DFT results

Q: What does DFT (PBEsol) give for tantalum tungsten nitride (TaWN) (P31m, No. 157)?
A: The cell volume per atom is 12.6 Å3/atom.

Q: What does r2SCAN meta-GGA give for yttrium lutetium cobalt germanide (YLuCo4Ge4) (Cmmm, No. 65)?
A: The cell volume per atom is 15.3 Å3/atom.

Q: What does r2SCAN+rVV10 give for strontium aluminum gallium oxide (Sr4AlGa3O10) (Fmm2, No. 42)?
A: The cell volume per atom is 13.1 Å3/atom.

Task: estimate the SCAN+rVV10 result for Ga2SeS (R3m, No. 160) (remark: doubtful: it relaxed to a cell whose proportions differ from the given one's by over 8%).
Answer: cell volume per atom 21.1 Å3/atom

Task: estimate the r2SCAN meta-GGA result for Ru2NiGa3 intermetallic (P4/mmm, No. 123).
Answer: cell volume per atom 13.0 Å3/atom

Q: What does r2SCAN+rVV10 give for Ti2ZnN (P63/mmc) (+2.4% uniaxial strain along [1-100])?
A: The cell volume per atom is 13.1 Å3/atom.

Q: What does HSE06 hybrid DFT give for In5N2PAs2 (R3m)?
A: The cell volume per atom is 22.3 Å3/atom.

Q: What does r2SCAN+D3(BJ) give for PNO2Cl6 (C2/m, No. 12)?
A: The cell volume per atom is 21.3 Å3/atom.

Q: What does r2SCAN+D3(BJ) give for ScO2 (scandium dioxide) (P-1, No. 2) (+1% uniaxial deformation along [001])?
A: The cell volume per atom is 10.9 Å3/atom.

Task: estimate the HSE06 hybrid DFT result for Hg2GaAl intermetallic (C2/m, No. 12).
Answer: cell volume per atom 20.8 Å3/atom

Task: estimate the DFT (PBEsol) result for InNi2Sn intermetallic (P4/mmm, No. 123).
Answer: cell volume per atom 15.1 Å3/atom

Q: What does PET-MAD-S 1.6+D3(BJ) (machine-learned potential) give for HgTe (mercury telluride) (P42/mnm, No. 136)?
A: The cell volume per atom is 37.0 Å3/atom.
When HgTe (F-43m) is measured, the volume is 33.70 Å³/atom (diffraction).

Q: What does PET-MAD-S 1.6 (machine-learned potential) give for LuScAs2O8 (I-4m2, No. 119)?
A: The cell volume per atom is 12.1 Å3/atom.

Q: What does HISS give for Ti5Ir3 (P4/mmm)?
A: The cell volume per atom is 14.9 Å3/atom.

Q: What does HSE06 hybrid DFT give for W3VSi2C6 (P3m1, No. 156)?
A: The cell volume per atom is 11.6 Å3/atom.

Task: estimate the DFT (PBEsol) result for Cu2ZnSnSe3Te (Cm) (-1.2% biaxial strain in the (001) plane).
Answer: cell volume per atom 23.7 Å3/atom

Task: estimate the SevenNet-0 (machine-learned potential) result for titanium molybdenum carbide (TiMoC2) (R3m, No. 160).
Answer: cell volume per atom 10.5 Å3/atom

Q: What does optPBE-vdW give for half-Heusler ZrRhSb?
A: The cell volume per atom is 21.3 Å3/atom.

Q: What does DFT (PBEsol) give for chalcopyrite copper indium sulfide (-3% equibiaxial strain in (100))?
A: The cell volume per atom is 20.3 Å3/atom.
Experiment gives unstrained CuInS2 (I-42d) a volume of 21.22 Å³/atom (diffraction).

Q: What does r2SCAN+rVV10 give for Al2Se3 (aluminum selenide) (Cc, No. 9) (+2% equibiaxial strain in (001))?
A: The cell volume per atom is 25.6 Å3/atom.
As measured, unstrained Al2Se3 (Cc) has a volume of 24.63 Å³/atom (diffraction).

Q: What does PET-MAD-S 1.6 (machine-learned potential) give for CaZnSn intermetallic (P63mc, No. 186) (at 1.5 gigapascals)?
A: The cell volume per atom is 22.9 Å3/atom.
As measured, CaZnSn (P63mc) at ambient pressure has a volume of 23.86 Å³/atom (diffraction).

Task: estimate the r2SCAN+rVV10+SOC result for TiAgAl3 (P3m1).
Answer: cell volume per atom 17.9 Å3/atom

Task: estimate the DFT (PBEsol) result for BeHg2Se2Te (Imm2, No. 44).
Answer: cell volume per atom 26.0 Å3/atom

Task: estimate the r2SCAN0 result for potassium lithium thorium oxide (K2Li2ThO4) (C2/m, No. 12).
Answer: cell volume per atom 15.8 Å3/atom

Q: What does DFT (PBEsol) give for Rb2CsKAg4Te4 (C2/m, No. 12)?
A: The cell volume per atom is 33.5 Å3/atom.

Q: What does DFT (PBEsol) give for molybdenum hafnium tantalum carbide (MoHfTaC3) (Imm2, No. 44)?
A: The cell volume per atom is 11.0 Å3/atom.

Q: What does DFT (PBEsol) give for aluminum copper germanide (Al2Cu3Ge) (R-3m, No. 166)?
A: The cell volume per atom is 13.7 Å3/atom.

Q: What does DFT-LDA give for HfTiCN (R3m, No. 160) (at 7.5 gigapascals)?
A: The cell volume per atom is 10.3 Å3/atom.

Task: estimate the DFT (PBEsol) result for sodium cesium niobium oxide (Na2CsNbO4) (I-42m, No. 121) (-2% equibiaxial strain in (001)).
Answer: cell volume per atom 17.4 Å3/atom

Task: estimate the r2SCAN+SOC result for vanadium tungsten antimonide (VWSb4) (Cm, No. 8).
Answer: cell volume per atom 21.2 Å3/atom

Q: What does r2SCAN meta-GGA give for magnesium scandium tungsten oxide (Mg2ScWO6) (C2/m, No. 12)?
A: The cell volume per atom is 11.0 Å3/atom.

Task: estimate the r2SCAN+rVV10 result for kesterite CZTSe (I-4, No. 82) (at 6 gigapascals).
Answer: cell volume per atom 21.1 Å3/atom
In the lab, Cu2ZnSnSe4 (I-42m) at ambient pressure shows a volume of 22.93 Å³/atom (diffraction).